Calculations on orthorhombic scandium tantalate (ScTaO4) (space group Cmc21, no. 36) with SevenNet-l3i5 (machine-learned potential) (remark: without LO-TO splitting) yield a highest phonon wavenumber at q = 0 (without LO–TO splitting) of 957 cm-1. Calculations on B1 zinc(II) oxide ((001)-plane biaxial strain: -1%) with r2SCAN+D3(BJ)-ATM (remark: without LO-TO splitting) yield a highest phonon wavenumber at q = 0 (without LO–TO splitting) of 280 cm-1. Experimentally, ZnO (P63mc) has a highest zone-centre phonon of 552 cm⁻¹ (the silent B1 mode, at 10 K, by inelastic neutron scattering, on a single crystal). Calculations on HgZnSTe (space group Pmm2) (+1.6% biaxial strain in the (001) plane) with PET-OMat-S+D3(BJ) (machine-learned potential) (remark: without LO-TO splitting) yield a highest phonon wavenumber at q = 0 (without LO–TO splitting) of 236 cm-1. Calculations on trigonal CdZnSeTe (space group P3m1, no. 156) ((0001)-plane biaxial strain: +0.5%) with PET-OMat-S (machine-learned potential) (remark: without LO-TO splitting) yield a highest phonon wavenumber at q = 0 (without LO–TO splitting) of 171 cm-1.